Relaxed structures from a DFT study of Sr on W's site in WS2 (P63/mmc)

They can include metastable forms and reference structures, such as a clean host or a free molecule. Learned potentials proposed many of the starting structures, and made any amorphous part.

A periodic cell (S76SrW37, charge -3, atomic moments summing to 0.8 μB), relaxed in r2SCAN+rVV10:
114
Lattice="-11.0967 -8.2372 0 -12.6819 5.4914 0 -6.341 0 -12.4942" pbc="T T T"
S -17.427 -4.283 -10.994
S -28.272 -1.971 -10.996
S -8.167 0.768 -10.996
S -14.255 0.917 -10.951
S -23.718 -4.59 -10.941
S -20.552 -4.595 -10.899
S -14.292 -4.601 -10.9
S -25.256 -1.868 -10.944
S -12.708 -1.862 -10.942
S -9.584 -1.892 -10.947
S -22.141 -1.837 -10.938
S -19.026 -1.722 -10.945
S -15.834 -1.735 -10.948
S -23.793 0.886 -10.938
S -11.172 0.875 -10.945
S -20.61 0.956 -10.939
S -17.434 0.967 -10.941
S -15.761 3.611 -10.946
S -19.014 3.708 -10.9
W -14.132 -6.47 -9.369
W -25.286 -3.692 -9.373
W -22.14 -3.671 -9.373
W -12.698 -3.688 -9.373
W -19.014 -3.516 -9.369
W -15.833 -3.522 -9.369
W -11.146 -0.955 -9.374
W -8.035 -0.994 -9.369
W -23.72 -0.942 -9.374
W -20.596 -0.858 -9.374
W -14.258 -0.885 -9.375
W -17.428 -0.842 -9.374
W -22.23 1.808 -9.374
W -15.812 1.821 -9.375
W -12.694 1.816 -9.375
W -9.621 1.766 -9.369
W -19.02 1.872 -9.373
W -17.31 4.505 -9.37
Sr -17.426 -6.407 -9.341
S -20.555 -4.593 -7.842
S -14.289 -4.599 -7.841
S -11.11 -4.606 -7.81
S -25.25 -1.869 -7.802
S -12.708 -1.861 -7.807
S -9.587 -1.896 -7.799
S -22.141 -1.835 -7.81
S -19.027 -1.717 -7.801
S -15.832 -1.729 -7.798
S -14.255 0.917 -7.8
S -11.177 0.874 -7.801
S -20.611 0.956 -7.81
S -17.433 0.967 -7.808
S -15.757 3.607 -7.801
S -12.621 3.646 -7.806
S -19.013 3.704 -7.842
S -15.569 -7.475 -7.728
S -17.426 -4.259 -7.73
S -8.187 0.756 -7.728
S -17.437 -6.406 -4.698
S -14.262 -6.406 -4.687
S -11.096 -6.406 -4.677
S -22.193 -3.658 -4.684
S -19.027 -3.659 -4.689
S -15.848 -3.66 -4.689
S -12.68 -3.662 -4.684
S -9.514 -3.663 -4.682
S -20.611 -0.915 -4.683
S -17.438 -0.915 -4.688
S -14.265 -0.915 -4.685
S -11.096 -0.916 -4.687
S -7.926 -0.919 -4.69
S -4.755 -0.918 -4.689
S -19.024 1.831 -4.687
S -15.852 1.831 -4.686
S -12.682 1.832 -4.686
S -9.514 1.834 -4.69
S -14.267 4.579 -4.684
W -12.682 -7.322 -3.117
W -20.609 -4.575 -3.123
W -17.437 -4.575 -3.132
W -14.267 -4.576 -3.123
W -11.097 -4.576 -3.115
W -7.926 -4.576 -3.123
W -22.193 -1.83 -3.115
W -19.023 -1.83 -3.124
W -15.852 -1.831 -3.125
W -12.681 -1.83 -3.122
W -9.511 -1.83 -3.124
W -6.34 -1.831 -3.124
W -17.438 0.916 -3.125
W -14.266 0.916 -3.123
W -11.097 0.916 -3.125
W -7.926 0.915 -3.133
W -4.755 0.916 -3.131
W -15.852 3.662 -3.124
W -12.682 3.662 -3.123
S -14.271 -6.406 -1.56
S -22.193 -3.663 -1.557
S -19.021 -3.662 -1.563
S -15.853 -3.662 -1.563
S -12.684 -3.659 -1.557
S -9.508 -3.659 -1.558
S -6.34 -3.661 -1.56
S -20.604 -0.914 -1.557
S -17.436 -0.915 -1.563
S -14.267 -0.914 -1.562
S -11.095 -0.914 -1.561
S -7.924 -0.912 -1.566
S -4.755 -0.913 -1.563
S -15.852 1.83 -1.562
S -12.681 1.831 -1.56
S -9.509 1.829 -1.566
S -6.341 1.831 -1.571
S -14.267 4.574 -1.558
S -11.097 -6.407 -1.549

A periodic cell (S36SrW17), relaxed in HSE06:
54
Lattice="9.5115 0 0 4.7557 8.2372 0 0 0 12.4942" pbc="T T T"
S 1.919 0.695 1.445
S 9.491 4.07 1.445
S 7.639 0.746 1.453
S 4.765 0.879 1.536
S 7.969 6.436 1.542
S 11.07 6.439 1.538
S 3.073 3.605 1.643
S 6.348 3.65 1.608
S 4.75 6.402 1.603
Sr 9.554 1.86 2.847
W 6.253 1.766 3.127
W 4.724 4.549 3.135
W 7.901 4.707 3.111
W 6.431 7.232 3.107
W 9.519 7.327 3.145
W 12.595 7.27 3.123
W 3.287 1.712 3.157
W 11.058 4.738 3.154
S 6.361 3.652 4.64
S 4.757 6.416 4.641
S 1.768 0.804 4.688
S 7.801 0.84 4.659
S 3.102 3.623 4.653
S 9.509 3.883 4.693
S 7.948 6.423 4.735
S 11.089 6.454 4.75
S 4.789 0.881 4.754
S 3.169 1.827 7.809
S 6.342 1.828 7.809
S 9.511 1.829 7.812
S 4.754 4.574 7.806
S 7.926 4.574 7.81
S 11.094 4.574 7.808
S 6.34 7.323 7.811
S 9.512 7.322 7.81
S 12.681 7.324 7.809
W 1.59 0.919 9.361
W 4.761 0.92 9.356
W 7.931 0.919 9.36
W 3.175 3.664 9.354
W 6.344 3.663 9.355
W 9.516 3.665 9.359
W 4.759 6.409 9.354
W 7.93 6.41 9.355
W 11.102 6.41 9.355
S 3.173 1.831 10.903
S 6.339 1.831 10.905
S 9.511 1.83 10.91
S 4.754 4.574 10.903
S 7.921 4.576 10.902
S 11.1 4.577 10.902
S 6.338 7.316 10.903
S 9.512 7.32 10.902
S 12.682 7.318 10.903

A periodic cell (S36SrW17, charge -1, net moment 1 μB), relaxed in HSE06 with forces of up to 0.19 eV/Å left:
54
Lattice="9.5115 0 0 4.7557 8.2372 0 0 0 12.4942" pbc="T T T"
S 1.824 0.771 1.489
S 7.702 0.788 1.495
S 4.759 0.895 1.535
S 9.504 3.945 1.494
S 7.96 6.427 1.526
S 11.076 6.425 1.536
S 3.143 3.648 1.603
S 6.363 3.655 1.598
S 4.758 6.429 1.595
W 3.25 1.761 3.12
W 6.261 1.784 3.12
Sr 9.519 1.835 3.117
W 4.753 4.574 3.12
W 7.919 4.694 3.122
W 11.076 4.682 3.121
W 6.435 7.257 3.118
W 9.509 7.322 3.12
W 12.604 7.275 3.119
S 3.144 3.647 4.637
S 6.361 3.655 4.643
S 4.76 6.43 4.643
S 1.823 0.771 4.745
S 7.704 0.788 4.742
S 4.76 0.893 4.706
S 9.504 3.941 4.747
S 7.958 6.429 4.714
S 11.078 6.424 4.704
S 3.171 1.831 7.819
S 6.341 1.83 7.818
S 9.512 1.83 7.817
S 4.755 4.576 7.818
S 7.925 4.576 7.819
S 11.097 4.576 7.817
S 6.341 7.322 7.82
S 9.512 7.324 7.819
S 12.681 7.323 7.817
W 1.59 0.919 9.369
W 4.76 0.921 9.368
W 7.93 0.919 9.368
W 3.175 3.665 9.368
W 6.344 3.665 9.368
W 9.516 3.666 9.367
W 4.759 6.41 9.367
W 7.93 6.41 9.367
W 11.102 6.41 9.367
S 3.171 1.831 10.918
S 6.341 1.83 10.918
S 9.511 1.831 10.918
S 4.755 4.576 10.918
S 7.926 4.576 10.915
S 11.097 4.577 10.916
S 6.34 7.321 10.917
S 9.513 7.322 10.916
S 12.682 7.322 10.917

A periodic cell (S36SrW17, charge -2), relaxed in HSE06 with forces of up to 0.13 eV/Å left:
54
Lattice="9.5115 0 0 4.7557 8.2372 0 0 0 12.4942" pbc="T T T"
S 1.805 0.789 1.494
S 7.686 0.778 1.484
S 9.51 3.913 1.501
S 7.957 6.423 1.541
S 11.076 6.406 1.548
S 4.746 0.906 1.553
S 3.178 3.669 1.592
S 6.364 3.659 1.592
S 4.762 6.437 1.594
W 3.224 1.802 3.119
W 6.263 1.796 3.12
Sr 9.488 1.81 3.116
W 4.769 4.589 3.119
W 11.095 4.642 3.12
W 7.937 4.672 3.12
W 6.433 7.28 3.118
W 9.507 7.318 3.12
W 12.604 7.269 3.119
S 3.178 3.668 4.647
S 6.363 3.658 4.646
S 4.763 6.437 4.644
S 1.804 0.787 4.74
S 4.746 0.905 4.687
S 9.511 3.909 4.739
S 7.956 6.424 4.698
S 11.078 6.406 4.691
S 7.69 0.778 4.752
S 3.172 1.831 7.817
S 6.341 1.831 7.817
S 9.512 1.831 7.817
S 4.756 4.577 7.816
S 7.926 4.577 7.817
S 11.097 4.577 7.815
S 6.342 7.323 7.818
S 9.512 7.324 7.817
S 12.682 7.323 7.816
W 1.591 0.92 9.369
W 4.76 0.922 9.368
W 7.93 0.919 9.368
W 3.175 3.665 9.368
W 6.345 3.665 9.369
W 9.516 3.667 9.367
W 4.76 6.411 9.368
W 7.93 6.411 9.368
W 11.103 6.41 9.368
S 3.171 1.831 10.921
S 6.341 1.83 10.921
S 9.512 1.832 10.92
S 4.757 4.577 10.92
S 7.927 4.577 10.918
S 11.098 4.577 10.919
S 6.342 7.322 10.92
S 9.513 7.322 10.919
S 12.682 7.322 10.92

A periodic cell (S36SrW17, charge -3, net moment 1 μB), relaxed in HSE06:
54
Lattice="9.5115 0 0 4.7557 8.2372 0 0 0 12.4942" pbc="T T T"
S 1.801 0.798 1.486
S 7.724 0.793 1.478
S 4.762 0.905 1.546
S 9.522 3.892 1.489
S 7.962 6.418 1.548
S 11.092 6.408 1.547
S 3.186 3.664 1.592
S 6.371 3.659 1.593
S 4.774 6.429 1.595
W 3.241 1.8 3.12
W 6.273 1.795 3.119
Sr 9.508 1.815 3.141
W 4.777 4.584 3.119
W 11.109 4.64 3.12
W 7.942 4.66 3.119
W 6.432 7.278 3.12
W 9.521 7.319 3.118
W 12.619 7.269 3.12
S 3.186 3.664 4.646
S 6.37 3.658 4.644
S 4.774 6.428 4.645
S 4.763 0.902 4.69
S 7.963 6.419 4.688
S 11.092 6.408 4.689
S 1.815 0.789 4.765
S 7.71 0.783 4.774
S 9.523 3.908 4.763
S 3.172 1.831 7.816
S 6.341 1.83 7.816
S 9.512 1.831 7.813
S 4.756 4.577 7.814
S 7.925 4.576 7.816
S 11.098 4.576 7.815
S 6.34 7.321 7.816
S 9.511 7.323 7.816
S 12.683 7.323 7.814
W 1.59 0.919 9.367
W 4.76 0.92 9.368
W 7.931 0.919 9.367
W 3.176 3.664 9.367
W 6.344 3.664 9.367
W 9.516 3.665 9.367
W 4.759 6.409 9.367
W 7.929 6.409 9.367
W 11.103 6.409 9.366
S 3.171 1.83 10.92
S 6.343 1.829 10.92
S 9.512 1.83 10.92
S 4.757 4.575 10.921
S 7.926 4.575 10.917
S 11.098 4.576 10.918
S 6.341 7.321 10.918
S 9.513 7.32 10.918
S 12.682 7.322 10.918

A periodic cell (S36SrW17, charge -4), relaxed in HSE06:
54
Lattice="9.5115 0 0 4.7557 8.2372 0 0 0 12.4942" pbc="T T T"
S 1.806 0.807 1.471
S 7.728 0.803 1.457
S 4.771 0.907 1.541
S 9.527 3.905 1.47
S 11.097 6.429 1.547
S 3.174 3.664 1.6
S 6.36 3.667 1.593
S 4.771 6.425 1.6
S 7.951 6.424 1.566
W 3.251 1.79 3.125
W 6.273 1.804 3.12
Sr 9.509 1.823 3.119
W 4.768 4.584 3.123
W 7.938 4.646 3.119
W 11.101 4.661 3.122
W 6.408 7.293 3.127
W 9.526 7.331 3.124
W 12.627 7.276 3.127
S 3.174 3.664 4.647
S 6.364 3.667 4.647
S 4.774 0.907 4.706
S 4.77 6.422 4.654
S 7.953 6.42 4.681
S 11.096 6.425 4.701
S 1.802 0.808 4.776
S 7.735 0.804 4.786
S 9.527 3.9 4.769
S 3.186 1.837 7.818
S 6.355 1.837 7.816
S 9.526 1.84 7.813
S 4.771 4.586 7.811
S 7.937 4.583 7.819
S 11.111 4.585 7.817
S 6.35 7.329 7.819
S 9.525 7.331 7.816
S 12.695 7.335 7.813
W 1.601 0.928 9.369
W 4.775 0.925 9.371
W 7.945 0.928 9.37
W 3.192 3.674 9.37
W 6.353 3.668 9.369
W 9.529 3.671 9.371
W 4.768 6.416 9.37
W 7.942 6.419 9.37
W 11.114 6.421 9.369
S 3.185 1.839 10.925
S 6.358 1.835 10.928
S 9.526 1.839 10.927
S 4.772 4.585 10.929
S 7.936 4.582 10.92
S 11.111 4.586 10.921
S 6.351 7.329 10.921
S 9.526 7.329 10.925
S 12.696 7.331 10.923

A periodic cell (S36SrW17, charge -2), relaxed in HSE06 with forces of up to 0.12 eV/Å left:
54
Lattice="9.5115 0 0 4.7557 8.2372 0 0 0 12.4942" pbc="T T T"
S 1.819 0.781 1.475
S 7.718 0.798 1.482
S 4.769 0.89 1.524
S 9.511 3.939 1.476
S 7.95 6.425 1.543
S 11.08 6.438 1.528
S 3.132 3.64 1.607
S 6.356 3.657 1.599
S 4.757 6.418 1.597
W 3.262 1.75 3.121
W 6.26 1.783 3.12
Sr 9.525 1.841 3.118
W 4.744 4.567 3.12
W 7.92 4.674 3.121
W 11.074 4.697 3.12
W 6.414 7.268 3.12
W 9.517 7.328 3.12
W 12.608 7.275 3.121
S 3.132 3.641 4.633
S 6.355 3.656 4.641
S 4.758 6.418 4.644
S 4.77 0.888 4.717
S 7.949 6.425 4.697
S 11.081 6.436 4.713
S 1.818 0.781 4.763
S 7.721 0.797 4.757
S 9.511 3.937 4.764
S 3.171 1.831 7.816
S 6.341 1.83 7.816
S 9.512 1.831 7.815
S 4.755 4.577 7.814
S 7.925 4.576 7.816
S 11.097 4.577 7.815
S 6.34 7.322 7.817
S 9.511 7.323 7.817
S 12.682 7.324 7.814
W 1.59 0.919 9.368
W 4.76 0.921 9.368
W 7.931 0.92 9.367
W 3.175 3.665 9.367
W 6.343 3.664 9.367
W 9.516 3.666 9.367
W 4.758 6.409 9.367
W 7.929 6.41 9.367
W 11.102 6.41 9.366
S 3.17 1.83 10.92
S 6.343 1.829 10.92
S 9.512 1.831 10.919
S 4.756 4.576 10.92
S 7.925 4.575 10.917
S 11.098 4.577 10.918
S 6.34 7.321 10.918
S 9.512 7.321 10.917
S 12.682 7.322 10.918

A periodic cell (S36SrW17, charge -1, net moment 3 μB), relaxed in HSE06 with forces of up to 0.12 eV/Å left:
54
Lattice="9.5115 0 0 4.7557 8.2372 0 0 0 12.4942" pbc="T T T"
S 1.811 0.786 1.477
S 7.708 0.791 1.475
S 4.761 0.891 1.534
S 9.511 3.928 1.478
S 7.952 6.424 1.543
S 11.076 6.428 1.535
S 3.154 3.653 1.598
S 6.361 3.653 1.597
S 4.757 6.431 1.598
W 3.246 1.772 3.121
W 6.259 1.776 3.121
Sr 9.508 1.829 3.118
W 4.755 4.576 3.12
W 7.933 4.668 3.12
W 11.084 4.67 3.12
W 6.424 7.282 3.119
W 9.515 7.325 3.12
W 12.594 7.278 3.12
S 3.155 3.654 4.642
S 6.361 3.653 4.643
S 4.757 6.431 4.642
S 4.762 0.89 4.707
S 7.952 6.424 4.697
S 11.077 6.426 4.705
S 1.81 0.786 4.761
S 7.71 0.791 4.764
S 9.511 3.924 4.761
S 3.172 1.83 7.819
S 6.341 1.83 7.819
S 9.512 1.83 7.816
S 4.756 4.576 7.816
S 7.926 4.576 7.818
S 11.097 4.576 7.817
S 6.34 7.322 7.819
S 9.511 7.322 7.82
S 12.683 7.323 7.817
W 1.59 0.92 9.368
W 4.76 0.92 9.368
W 7.931 0.92 9.367
W 3.176 3.666 9.367
W 6.344 3.665 9.367
W 9.516 3.666 9.367
W 4.759 6.41 9.367
W 7.929 6.41 9.367
W 11.102 6.411 9.366
S 3.171 1.831 10.918
S 6.342 1.831 10.918
S 9.512 1.832 10.918
S 4.756 4.577 10.918
S 7.926 4.576 10.915
S 11.098 4.577 10.916
S 6.34 7.322 10.917
S 9.511 7.321 10.915
S 12.682 7.323 10.916

A periodic cell (S36SrW17), relaxed in DD-RSH-CAM:
54
Lattice="9.5115 0 0 4.7557 8.2372 0 0 0 12.4942" pbc="T T T"
S 1.921 0.695 1.44
S 7.639 0.746 1.448
S 9.492 4.072 1.441
S 4.766 0.88 1.536
S 7.969 6.435 1.541
S 11.071 6.438 1.537
S 3.074 3.606 1.636
S 6.347 3.651 1.604
S 4.75 6.402 1.599
Sr 9.554 1.86 2.844
W 6.256 1.768 3.127
W 4.722 4.548 3.135
W 7.902 4.703 3.11
W 6.429 7.235 3.106
W 9.519 7.327 3.145
W 12.598 7.272 3.123
W 3.284 1.716 3.157
W 11.06 4.734 3.154
S 6.361 3.653 4.644
S 4.758 6.415 4.645
S 1.768 0.804 4.692
S 7.802 0.841 4.665
S 3.103 3.624 4.66
S 9.509 3.883 4.697
S 7.947 6.422 4.735
S 11.09 6.454 4.75
S 4.79 0.883 4.754
S 3.168 1.827 7.807
S 6.342 1.827 7.807
S 9.511 1.829 7.809
S 4.754 4.574 7.803
S 7.925 4.573 7.808
S 11.094 4.574 7.806
S 6.339 7.322 7.809
S 9.511 7.322 7.808
S 12.681 7.323 7.806
W 1.589 0.919 9.361
W 4.761 0.92 9.357
W 7.931 0.919 9.36
W 3.175 3.664 9.354
W 6.343 3.663 9.355
W 9.516 3.665 9.359
W 4.759 6.408 9.354
W 7.93 6.41 9.356
W 11.102 6.41 9.355
S 3.172 1.831 10.906
S 6.338 1.83 10.907
S 9.51 1.83 10.913
S 4.753 4.573 10.906
S 7.921 4.576 10.904
S 11.1 4.576 10.905
S 6.338 7.315 10.905
S 9.512 7.32 10.905
S 12.682 7.317 10.906

A periodic cell (S36SrW17, charge -1, net moment 1 μB), relaxed in DD-RSH-CAM:
54
Lattice="9.5115 0 0 4.7557 8.2372 0 0 0 12.4942" pbc="T T T"
S 1.82 0.771 1.488
S 7.706 0.788 1.494
S 4.758 0.896 1.537
S 9.504 3.948 1.489
S 7.958 6.429 1.527
S 11.078 6.426 1.538
S 3.145 3.649 1.6
S 6.365 3.652 1.597
S 4.758 6.427 1.593
W 3.247 1.761 3.12
W 6.263 1.777 3.12
Sr 9.519 1.842 3.117
W 4.756 4.574 3.12
W 7.921 4.701 3.121
W 11.077 4.682 3.121
W 6.433 7.257 3.118
W 9.509 7.322 3.12
W 12.603 7.275 3.119
S 3.146 3.648 4.641
S 6.364 3.652 4.644
S 4.76 6.427 4.646
S 1.819 0.771 4.748
S 7.708 0.788 4.744
S 4.759 0.894 4.704
S 7.957 6.43 4.713
S 11.079 6.425 4.703
S 9.504 3.945 4.752
S 3.171 1.831 7.817
S 6.34 1.83 7.817
S 9.511 1.83 7.814
S 4.755 4.576 7.815
S 7.924 4.576 7.817
S 11.097 4.576 7.816
S 6.34 7.321 7.818
S 9.511 7.323 7.818
S 12.682 7.322 7.816
W 1.59 0.919 9.368
W 4.76 0.921 9.368
W 7.931 0.92 9.368
W 3.175 3.665 9.368
W 6.344 3.665 9.368
W 9.516 3.665 9.367
W 4.759 6.409 9.367
W 7.93 6.41 9.367
W 11.102 6.41 9.367
S 3.17 1.831 10.919
S 6.341 1.83 10.919
S 9.511 1.831 10.921
S 4.755 4.575 10.921
S 7.925 4.576 10.916
S 11.097 4.576 10.918
S 6.34 7.32 10.918
S 9.512 7.321 10.918
S 12.682 7.321 10.918

A periodic cell (S36SrW17, charge -2), relaxed in DD-RSH-CAM with forces of up to 0.10 eV/Å left:
54
Lattice="9.5115 0 0 4.7557 8.2372 0 0 0 12.4942" pbc="T T T"
S 1.805 0.789 1.496
S 7.687 0.779 1.486
S 9.511 3.914 1.503
S 7.958 6.423 1.543
S 11.076 6.407 1.55
S 4.746 0.907 1.554
S 3.178 3.669 1.593
S 6.364 3.66 1.594
S 4.762 6.438 1.595
W 3.224 1.803 3.119
W 6.263 1.797 3.12
Sr 9.489 1.81 3.116
W 4.77 4.589 3.119
W 11.095 4.642 3.12
W 7.937 4.673 3.12
W 6.433 7.28 3.118
W 9.508 7.318 3.12
W 12.605 7.269 3.119
S 3.179 3.668 4.646
S 6.363 3.659 4.645
S 4.764 6.438 4.643
S 1.804 0.788 4.738
S 4.746 0.905 4.686
S 9.511 3.909 4.737
S 7.956 6.424 4.697
S 11.078 6.406 4.69
S 7.69 0.779 4.751
S 3.171 1.831 7.818
S 6.341 1.83 7.818
S 9.512 1.831 7.818
S 4.756 4.577 7.818
S 7.926 4.577 7.818
S 11.097 4.577 7.817
S 6.341 7.323 7.819
S 9.512 7.324 7.819
S 12.681 7.323 7.818
W 1.591 0.919 9.369
W 4.76 0.921 9.368
W 7.93 0.919 9.368
W 3.175 3.665 9.368
W 6.345 3.665 9.369
W 9.516 3.667 9.367
W 4.76 6.411 9.368
W 7.93 6.41 9.368
W 11.102 6.41 9.368
S 3.171 1.83 10.92
S 6.341 1.829 10.919
S 9.511 1.831 10.918
S 4.756 4.576 10.919
S 7.926 4.576 10.917
S 11.098 4.577 10.918
S 6.341 7.322 10.918
S 9.513 7.322 10.918
S 12.682 7.322 10.918

A periodic cell (S36SrW17, charge -3, net moment 1 μB), relaxed in DD-RSH-CAM with forces of up to 0.11 eV/Å left:
54
Lattice="9.5115 0 0 4.7557 8.2372 0 0 0 12.4942" pbc="T T T"
S 1.799 0.801 1.49
S 7.724 0.794 1.48
S 4.764 0.903 1.541
S 9.524 3.892 1.494
S 7.962 6.419 1.547
S 11.092 6.412 1.542
S 3.183 3.663 1.595
S 6.372 3.659 1.593
S 4.774 6.429 1.596
W 3.245 1.794 3.119
W 6.273 1.793 3.118
Sr 9.506 1.813 3.148
W 4.776 4.583 3.119
W 11.104 4.647 3.119
W 7.947 4.66 3.119
W 6.432 7.283 3.12
W 9.521 7.319 3.116
W 12.619 7.269 3.119
S 3.183 3.662 4.643
S 6.372 3.657 4.642
S 4.774 6.428 4.644
S 4.766 0.899 4.692
S 7.964 6.42 4.687
S 11.091 6.412 4.691
S 1.822 0.789 4.766
S 7.705 0.78 4.776
S 9.525 3.913 4.762
S 3.172 1.83 7.815
S 6.341 1.829 7.814
S 9.512 1.831 7.814
S 4.756 4.577 7.813
S 7.925 4.575 7.815
S 11.097 4.576 7.814
S 6.34 7.321 7.817
S 9.511 7.323 7.815
S 12.682 7.323 7.813
W 1.59 0.919 9.367
W 4.76 0.92 9.368
W 7.93 0.918 9.367
W 3.176 3.664 9.367
W 6.343 3.662 9.367
W 9.516 3.665 9.366
W 4.758 6.409 9.367
W 7.929 6.41 9.367
W 11.102 6.409 9.366
S 3.171 1.829 10.921
S 6.343 1.827 10.921
S 9.512 1.83 10.919
S 4.758 4.575 10.922
S 7.925 4.574 10.916
S 11.098 4.576 10.918
S 6.34 7.321 10.919
S 9.513 7.32 10.919
S 12.682 7.322 10.919

A periodic cell (S36SrW17, charge -4), relaxed in DD-RSH-CAM:
54
Lattice="9.5115 0 0 4.7557 8.2372 0 0 0 12.4942" pbc="T T T"
S 1.807 0.807 1.469
S 7.728 0.803 1.454
S 4.771 0.907 1.539
S 9.527 3.907 1.468
S 11.097 6.429 1.545
S 3.174 3.663 1.599
S 6.361 3.667 1.591
S 4.772 6.427 1.599
S 7.952 6.424 1.564
W 3.251 1.788 3.125
W 6.273 1.802 3.12
Sr 9.509 1.823 3.119
W 4.768 4.584 3.123
W 7.94 4.648 3.119
W 11.099 4.663 3.122
W 6.411 7.293 3.127
W 9.525 7.331 3.124
W 12.625 7.277 3.127
S 3.174 3.664 4.648
S 6.366 3.667 4.648
S 4.775 0.907 4.708
S 4.771 6.424 4.655
S 7.953 6.421 4.683
S 11.097 6.426 4.704
S 1.803 0.808 4.778
S 7.735 0.804 4.789
S 9.527 3.902 4.771
S 3.186 1.837 7.815
S 6.354 1.836 7.813
S 9.525 1.84 7.81
S 4.771 4.586 7.808
S 7.936 4.582 7.817
S 11.111 4.585 7.814
S 6.349 7.329 7.817
S 9.524 7.331 7.813
S 12.695 7.335 7.81
W 1.601 0.928 9.369
W 4.775 0.925 9.371
W 7.945 0.928 9.37
W 3.192 3.674 9.37
W 6.353 3.667 9.369
W 9.529 3.671 9.371
W 4.767 6.416 9.371
W 7.942 6.419 9.37
W 11.114 6.421 9.369
S 3.185 1.838 10.927
S 6.357 1.835 10.931
S 9.526 1.838 10.93
S 4.772 4.584 10.932
S 7.935 4.581 10.922
S 11.111 4.586 10.924
S 6.35 7.329 10.924
S 9.526 7.329 10.928
S 12.695 7.331 10.926

A periodic cell (S36SrW17, charge -2), relaxed in DD-RSH-CAM:
54
Lattice="9.5115 0 0 4.7557 8.2372 0 0 0 12.4942" pbc="T T T"
S 1.819 0.781 1.477
S 7.719 0.798 1.484
S 4.769 0.89 1.525
S 9.511 3.94 1.478
S 7.95 6.425 1.545
S 11.081 6.438 1.53
S 3.132 3.64 1.609
S 6.356 3.657 1.6
S 4.758 6.419 1.599
W 3.262 1.75 3.121
W 6.261 1.783 3.12
Sr 9.525 1.841 3.118
W 4.744 4.568 3.12
W 7.92 4.674 3.121
W 11.074 4.697 3.12
W 6.414 7.268 3.12
W 9.517 7.328 3.12
W 12.608 7.275 3.121
S 3.132 3.641 4.631
S 6.356 3.657 4.639
S 4.758 6.418 4.642
S 4.77 0.889 4.716
S 7.95 6.425 4.696
S 11.082 6.436 4.711
S 1.818 0.782 4.762
S 7.721 0.798 4.755
S 9.511 3.937 4.763
S 3.171 1.83 7.818
S 6.341 1.83 7.818
S 9.512 1.831 7.816
S 4.755 4.576 7.816
S 7.924 4.575 7.818
S 11.096 4.576 7.817
S 6.339 7.322 7.819
S 9.511 7.323 7.819
S 12.682 7.324 7.816
W 1.589 0.919 9.368
W 4.76 0.92 9.368
W 7.931 0.92 9.367
W 3.175 3.665 9.367
W 6.343 3.664 9.367
W 9.516 3.666 9.367
W 4.758 6.409 9.367
W 7.928 6.41 9.367
W 11.102 6.41 9.366
S 3.17 1.83 10.918
S 6.342 1.829 10.919
S 9.511 1.831 10.918
S 4.755 4.575 10.919
S 7.925 4.575 10.915
S 11.097 4.577 10.916
S 6.339 7.321 10.917
S 9.512 7.32 10.916
S 12.682 7.322 10.916

A periodic cell (S36SrW17, charge -1, net moment 3 μB), relaxed in DD-RSH-CAM:
54
Lattice="9.5115 0 0 4.7557 8.2372 0 0 0 12.4942" pbc="T T T"
S 1.811 0.787 1.472
S 7.71 0.793 1.47
S 4.762 0.894 1.538
S 9.512 3.927 1.473
S 7.95 6.424 1.546
S 11.079 6.427 1.538
S 3.154 3.654 1.595
S 6.362 3.653 1.596
S 4.757 6.432 1.597
W 3.243 1.771 3.121
W 6.261 1.774 3.12
Sr 9.507 1.828 3.118
W 4.753 4.575 3.12
W 7.937 4.667 3.12
W 11.08 4.669 3.12
W 6.425 7.286 3.12
W 9.514 7.325 3.12
W 12.592 7.282 3.12
S 3.154 3.653 4.645
S 6.362 3.653 4.644
S 4.758 6.431 4.644
S 4.762 0.893 4.703
S 7.95 6.423 4.694
S 11.08 6.426 4.702
S 1.811 0.787 4.767
S 7.712 0.792 4.769
S 9.512 3.924 4.767
S 3.171 1.831 7.818
S 6.34 1.831 7.817
S 9.512 1.83 7.814
S 4.756 4.576 7.814
S 7.924 4.576 7.817
S 11.098 4.576 7.816
S 6.34 7.321 7.818
S 9.51 7.322 7.818
S 12.683 7.322 7.816
W 1.589 0.92 9.368
W 4.76 0.92 9.368
W 7.932 0.92 9.367
W 3.176 3.666 9.367
W 6.344 3.665 9.367
W 9.516 3.665 9.367
W 4.76 6.409 9.367
W 7.929 6.41 9.367
W 11.102 6.411 9.367
S 3.171 1.831 10.919
S 6.341 1.831 10.918
S 9.511 1.831 10.921
S 4.756 4.576 10.921
S 7.925 4.576 10.916
S 11.098 4.577 10.917
S 6.34 7.321 10.918
S 9.511 7.321 10.917
S 12.682 7.321 10.917
